Computed values

Task: estimate the DFT-r2SCAN result for TaW (Pm3̄m).
Answer: enthalpy of formation -0.10 eV atom⁻¹

Q: What does DFT-r2SCAN give for CsIr₂SiAs (I4mm)?
A: The calculated E_gap is 0.00 eV.

Q: What does r²SCAN+rVV10 give for CsLa₂CuSe₄ (R3m) (no spin)?
A: The volumetric mass density is 5.40 g/cc and the cohesive energy Ec is 4.76 eV atom⁻¹.

Task: estimate the diffusion Monte Carlo on cohesion (with LDA's fixed nodes) result for SrBr2·2H2O (C2/m).
Answer: E_coh (DMC) 3.69 eV atom⁻¹

Q: What does r²SCAN+rVV10 give for Na₂BiSb (P2₁/c)?
A: The volumetric mass density is 5.18 g/cc, the formation energy with respect to competing phases is 20 meV/atom and the cohesive energy Ec is 2.29 eV atom⁻¹.

Q: What does r²SCAN+U give for KNa₃FeO₅ (P1̄) (remark: the crystal is unstable)?
A: The O₂ release energy is -1.67 eV per molecule.

Task: estimate the DFT-r2SCAN result for Lu₄Ir₇Ge₆ (Im3̄m).
Answer: average volume per atom 16.6 Å³/atom

Task: estimate the r²SCAN+rVV10 result for LaC9 (C2/m) (no spin).
Answer: volumetric mass density 3.95 g/cc, cohesive energy Ec 7.46 eV atom⁻¹ and DOS at the Fermi level 0.234 per eV per atom

Task: estimate the DFT-PBE result for AuUTe₂ (P3m1).
Answer: enthalpy of formation -0.35 eV atom⁻¹

Task: estimate the DFT-r2SCAN result for Li₂MgS₂ (P3̄m1).
Answer: enthalpy of formation -1.56 eV atom⁻¹

Q: What does DFT-r2SCAN give for LiClO₄ (Pnma)?
A: The average volume per atom is 11.8 Å³/atom.
Measurements on LiClO4 (Pnma) find a volume of 11.91 Å³/atom (173 K, diffraction).

Task: estimate the r²SCAN+D4 result for Al2Si3O8(OH)2·H2O (P1) (no spin).
Answer: average volume per atom 10.0 Å³/atom

Task: estimate the DFT-r2SCAN result for gamma-Mg₂GeO₄.
Answer: shear modulus 109 GPa and Young's modulus (Y) 272 GPa
Measurements on it find a shear modulus of 110 GPa (spinel, single crystal, 298 K).

Task: estimate the PET-MAD result for Na2BeO2 (Ibam) (temperature: 1200).
Answer: mean CLTE, 300 K to 1200 K (MD, universal potential) 30.2 ×10⁻⁶ K⁻¹ and max-to-min spread Δα of the unit-cell axial expansivities between 300 and 1200 K in MD simulations using a universal potential 16.1 ×10⁻⁶ K⁻¹

Task: estimate the rev-vdW-DF2 result for YHBr (R3̄m).
Answer: volumetric mass density 4.71 g/cc, formation energy with respect to competing phases -65 meV/atom and DOS at the Fermi level 0.18 per eV per atom

Q: What does DFT-r2SCAN give for ZrH (Pm3̄)?
A: The net transport spin polarization along the majority-spin direction is 0.0 %.

Task: estimate the PBEsol+DMFT at 600 K result for LiCrTiO₄ (Imma).
Answer: relative DMFT spectral weight of the magnetic ions at the poorer gap edge (taken as 0 for no gap or a gap set by a wide band) 26 % and mean long-time local moment on chromium in dynamical mean-field theory 2.9 Bohr magnetons

Q: What does DFT-HSE06 give for Na₃Cu₂Te₃ (C2/m)?
A: The calculated E_gap is 1.33 eV.

Q: What does DFT-PBE give for K2TiS3 (C2/c)?
A: The volumetric mass density is 2.26 g/cc and the cohesive energy Ec is 4.09 eV atom⁻¹.

Task: estimate the DFT-r2SCAN result for Th3As2 (Pnma) (no spin).
Answer: volumetric mass density 10.03 g/cc, cohesive energy Ec 5.81 eV atom⁻¹ and DOS at the Fermi level 0.644 per eV per atom

Q: What does DFT-PBE give for TlLuS₂ (R3̄m)?
A: The enthalpy of formation is -1.46 eV atom⁻¹.

Task: estimate the DFT-r2SCAN result for LuCuSe₂ (P3m1).
Answer: average volume per atom 22.2 Å³/atom

Q: What does r²SCAN+U+rVV10 give for Tl2FeCl5 (Cmcm)?
A: The calculated E_gap is 1.89 eV.

Task: estimate the DFT-r2SCAN result for NaSrP (P6̄2m) (gap: HSE06, wavelength: 589, thickness: 500).
Answer: calculated Kane energy parameter of the lowest vertical band-to-band transition 3.06 eV

Q: What does HSEsol give for FrKAu₂Cl₆ (P1)?
A: The calculated smallest valence-to-conduction band separation at the same k-point is 2.16 eV, the calculated electronic band gap Eg with SOC included is 1.93 eV, the volumetric mass density is 4.68 g/cc and the formation energy with respect to competing phases is 14 meV/atom.

Q: What does HSE06+D3 give for BiCdO2Cl (I4mm)?
A: The calculated smallest valence-to-conduction band separation at the same k-point is 3.00 eV, the calculated electronic band gap Eg with SOC included is 2.47 eV, the volumetric mass density is 7.50 g/cc and the formation energy with respect to competing phases is 75 meV/atom.

Task: estimate the DFT-HSE06 result for LaCuMgTe₃ (Cmcm).
Answer: calculated E_gap 1.10 eV

Task: estimate the DFT-PBE result for scheelite-type EuMoO₄.
Answer: average volume per atom 14.3 Å³/atom

Q: What does r²SCAN+rVV10 give for Sr(OH)F (Pnma)?
A: The average volume per atom is 11.6 Å³/atom.

Q: What does DFT-r2SCAN give for K₄Re₂OCl₁₀ (I4/mmm)?
A: The enthalpy of formation is -1.65 eV atom⁻¹.

Task: estimate the r²SCAN+rVV10 result for AgInSnS4 (Imma).
Answer: average volume per atom 22.3 Å³/atom

Q: What does r²SCAN+U give for ScCrVO₇ (P1)?
A: The calculated smallest valence-to-conduction band separation at the same k-point is 2.50 eV.